{"compound": "tetragonal ThGeSb", "space_group": "P4/nmm", "method": "r²SCAN", "atomic volume [A^3/atom]": 27.3}
{"compound": "Sc5Pb3C", "space_group": "P63/mcm", "method": "PBE", "atomic volume [A^3/atom]": 21.9}
{"compound": "FeNbCl6", "space_group": "C2", "method": "r²SCAN+U", "atomic volume [A^3/atom]": 26.6}
{"compound": "cubic CsKO", "space_group": "F-43m", "method": "r²SCAN+rVV10", "atomic volume [A^3/atom]": 25.4}
{"compound": "monoclinic Cs2K2Ti3F12", "space_group": "C2/m", "method": "r²SCAN+U", "atomic volume [A^3/atom]": 15.8}
{"compound": "tetragonal CsTl3Te4", "space_group": "P4/mcc", "system": "nonmagnetic calculation", "method": "r²SCAN+rVV10", "atomic volume [A^3/atom]": 35.9}
{"compound": "NiNb2O6", "space_group": "P42/mnm", "measured": "NiNb2O6 (Pbcn): volume = 11.16 Å³/atom (diffraction)", "method": "r²SCAN", "atomic volume [A^3/atom]": 11.3}
{"compound": "tetragonal YbOBr (ytterbium oxybromide)", "space_group": "P4/nmm", "measured": "volume = 19.84 Å³/atom (diffraction)", "method": "PBE", "atomic volume [A^3/atom]": 22.6}
{"compound": "tetragonal Ga2Si9O20", "space_group": "I-4", "method": "r²SCAN", "atomic volume [A^3/atom]": 15.4}
{"compound": "monoclinic AgAl5S8", "space_group": "C2/m", "method": "r²SCAN", "atomic volume [A^3/atom]": 17.8}
{"compound": "monoclinic AcBi2NiNpO9", "space_group": "P21", "method": "r²SCAN+U", "atomic volume [A^3/atom]": 14.9}
{"compound": "tetragonal PbLa2Se4", "space_group": "I-42d", "method": "r²SCAN+rVV10", "atomic volume [A^3/atom]": 27.0}
{"compound": "rhombohedral AgOsF6", "space_group": "R-3", "method": "r²SCAN", "atomic volume [A^3/atom]": 15.2}
{"compound": "orthorhombic CrAsO4 (chromium arsenate)", "space_group": "Cmmm", "method": "r²SCAN+U+rVV10", "atomic volume [A^3/atom]": 9.4}
{"compound": "Y2FeC4", "space_group": "Ibam", "method": "r²SCAN", "atomic volume [A^3/atom]": 12.9}
{"compound": "tetragonal Tl2HgSnTe4", "space_group": "I-42m", "measured": "volume = 31.54 Å³/atom (175 K, diffraction)", "method": "PBEsol", "atomic volume [A^3/atom]": 31.1}
{"compound": "tetragonal Cs2NiI4", "space_group": "P4/mmm", "method": "r²SCAN+rVV10", "atomic volume [A^3/atom]": 48.5}
{"compound": "trigonal LiScZnP2", "space_group": "P3m1", "method": "r²SCAN", "atomic volume [A^3/atom]": 16.8}
{"compound": "monoclinic P3N3Br10", "space_group": "Cm", "method": "PBE+D3", "atomic volume [A^3/atom]": 31.0}
{"compound": "orthorhombic NaO3 (sodium ozonide)", "space_group": "Imm2", "measured": "volume = 13.33 Å³/atom (diffraction)", "method": "PBEsol", "atomic volume [A^3/atom]": 13.5}
{"compound": "tetragonal MgCoGa2", "space_group": "P-421m", "method": "PBE", "atomic volume [A^3/atom]": 17.2}
{"compound": "monoclinic KLaSiS4", "space_group": "P21", "method": "HSEsol", "atomic volume [A^3/atom]": 25.5}
{"compound": "tetragonal LiCo2BO4", "space_group": "I-42m", "method": "r²SCAN", "atomic volume [A^3/atom]": 9.4}
{"compound": "rock-salt indium arsenide", "measured": "InAs (F-43m): volume = 27.79 Å³/atom (diffraction)", "method": "PBE", "atomic volume [A^3/atom]": 23.8}
{"compound": "CaPdSi3", "space_group": "I4mm", "method": "r²SCAN", "atomic volume [A^3/atom]": 17.6}
{"compound": "trigonal CsOs(PO4)2", "space_group": "P-3", "method": "r²SCAN", "atomic volume [A^3/atom]": 15.7}
{"compound": "tetragonal Hf2Rh5AlB2", "space_group": "P4/mbm", "method": "PBE", "atomic volume [A^3/atom]": 13.5}
{"compound": "orthorhombic PbMn2OF4", "space_group": "Imm2", "method": "r²SCAN+U", "atomic volume [A^3/atom]": 14.4}
{"compound": "orthorhombic Mo2Ir", "space_group": "Cmcm", "method": "r²SCAN+rVV10", "atomic volume [A^3/atom]": 15.1}
{"compound": "monoclinic AgAuTe", "space_group": "P21/c", "method": "r²SCAN+rVV10", "atomic volume [A^3/atom]": 23.2}
{"compound": "cubic KAu (potassium auride)", "space_group": "Pm-3m", "method": "rev-vdW-DF2", "atomic volume [A^3/atom]": 30.0}
{"compound": "monoclinic CuMnO(PO4)", "space_group": "C2/c", "method": "r²SCANh", "atomic volume [A^3/atom]": 10.8}